Simulation summary

Q: What does GGA-PBEsol give for wurtzite BeS (space group P63mc) (at 4 GPa)?
A: The computed direct band gap is 5.022 eV.

Q: What does DD-RSH-CAM+SOC give for BiLi$_{2}$NaI$_{6}$ (space group R3) (ε$_{biax}$ = +1.5% in the (0001) plane)?
A: The computed direct band gap is 2.903 eV.

Task: estimate the RS-DDH result for Tl$_{2}$ICl (space group Amm2).
Answer: computed direct band gap 2.603 eV

Q: What does HISS+SOC give for AgCs$_{4}$I$_{3}$ (space group Cmmm) (at p = 2 GPa)?
A: The computed direct band gap is 2.645 eV.

Task: estimate the r2SCAN meta-GGA result for Zr$_{3}$Pb$_{4}$O$_{10}$ (space group I4/mmm) (in the Ba$_{4}$Zr$_{3}$O$_{10}$ lattice).
Answer: computed direct band gap 2.503 eV

Q: What does LDA (VWN) give for ZnMgO$_{2}$ (space group P-3m1) (under uniaxial strain of +1% in the [0001] direction)?
A: The computed direct band gap is 1.912 eV.
Experiment gives ZnMgO2 (alloy, P63mc) a band gap of 4.5 eV (film).

Q: What does HSE06 hybrid DFT give for yttrium fluoroselenide (YSeF) (space group P-6m2)?
A: The computed direct band gap is 2.345 eV.

Task: estimate the HSE06 hybrid DFT result for Si4Ge3Sn (space group Cm) (-2% biaxial strain in the (001) plane) (remark: doubtful).
Answer: computed direct band gap 0.819 eV

Task: estimate the HSE06 hybrid DFT result for In$_{4}$P$_{3}$Bi (space group P-43m).
Answer: computed direct band gap 0.256 eV

Q: What does r2SCAN meta-GGA give for PbLu$_{2}$I$_{2}$ (space group R-3m) (ε$_{biax}$ = -1.5% in the (0001) plane) (remark: doubtful: the gap is so narrow that the bands may be crossed or inverted)?
A: The computed direct band gap is 0.783 eV.

Task: estimate the GW (G0W0 from r2SCAN) result for HgAg$_{2}$GeS$_{3}$Te (space group Cm) (remark: doubtful).
Answer: computed direct band gap 0.806 eV

Task: estimate the PBE0 result for AgScS$_{2}$ (space group C2).
Answer: computed direct band gap 3.533 eV

Task: estimate the r2SCAN+SOC result for AlHg$_{2}$AgSe$_{2}$S$_{2}$ (space group Cm).
Answer: computed direct band gap 0.389 eV

Task: estimate the HSE06 hybrid DFT result for Cd3SeTe2 (space group Pmm2).
Answer: computed direct band gap 1.301 eV

Q: What does DD-PBE0+SOC give for CdMgSe$_{2}$ (space group R3m)?
A: The computed direct band gap is 2.405 eV.

Task: estimate the HSEsol result for GaBNP (space group Pmc2$_{1}$) (uniaxially strained by -3.6% along [100], zero transverse strain).
Answer: computed direct band gap 1.415 eV

Q: What does r2SCAN+rVV10 give for RbMgSbCl6 (space group P312)?
A: The computed direct band gap is 3.806 eV.

Q: What does r2SCAN+rVV10 give for CdPb$_{3}$SSe$_{3}$ (space group Imm2) (ε$_{biax}$ = -0.5% in the (001) plane)?
A: The computed direct band gap is 1.363 eV.

Task: estimate the HSE06 hybrid DFT result for In2TeSSe (space group No. 9).
Answer: computed direct band gap 2.308 eV

Task: estimate the DD-r2SCANH result for ZnHgCd$_{2}$S$_{4}$ (space group P-4m2).
Answer: computed direct band gap 2.098 eV

Q: What does AK13 give for CdMgO$_{2}$ (space group I-42d)?
A: The computed direct band gap is 2.557 eV.

Task: estimate the evGW0@r2SCAN result for Zn$_{2}$HgCdS$_{4}$ (space group Cm) (under uniaxial strain of -1.5% in the [010] direction).
Answer: computed direct band gap 2.141 eV

Task: estimate the DD-r2SCANH result for gamma-TaNO (ε$_{biax}$ = -1.2% in the (100) plane).
Answer: computed direct band gap 3.864 eV
In the lab, unstrained TaNO (C2/m) shows a smallest direct gap of 2.59 eV (powder, optical).

Task: estimate the WC result for InNaS$_{2}$ (space group P-3m1).
Answer: computed direct band gap 1.983 eV